DFT results

At the LDA+U level, TiK₂TeO₆ [Fm3̄m, no. 225] shows a total (electronic + ionic) dielectric constant of 29.7. According to DD-RSH-CAM, BiKSe₂ [R3m, no. 160] (at 1.5 GPa) has a calculated band gap of 1.74 eV. Experimentally, BiKSe2 (R-3m) at ambient pressure has a band gap of 1.09 eV (powder, diffuse reflectance). According to SOGGA, SnSiC [P3̄m1, no. 164] (under uniaxial strain of +3% in the [11̄00] direction, other dimensions fixed) has a DOS within ~0.2 eV of EF of 0.143 states/eV per atom, a total energy per atom referenced to zero strain of 8.839 meV per atom and a uniaxial tensile stress (negative in compression) of 5.307 GPa. According to PBEsol, ZnMg₃O₄ [Pmmm, no. 47] ((001) in-plane biaxial strain of +1.2%) has an atomic volume of 9.6 Å^3/atom. At the PBEsol level, quartz-type germanium oxide (+4.5% [11̄00]/[112̄0] shear strain) shows a lowest zone-centre optic mode frequency (negative when imaginary) of 112.0 cm^-1, a one-third of the trace of the high-frequency dielectric tensor of 3.211 and a zero-frequency electronic refractive index (directional average) of 1.792. Measurements on unstrained GeO2 (P42/mnm) find an electronic permittivity of 4.4 (along c). Measurements on unstrained GeO2 (quartz, P3121) find a refractive index of 1.735. According to r²SCAN+D3(BJ), Cd₄MgTe₅ [Imm2, no. 44] has an electron effective mass of 0.12 mₑ. According to MS1, Zn₂BeMnO₄ [I4̄2m, no. 121] (under uniaxial strain of -2.4% in the [110] direction) has a magnetic moment of 0.62 μ_B/atom. According to PBEsol, La₆As₂SbP₃ [C2/m, no. 12] has an atomic volume of 28.4 Å^3/atom.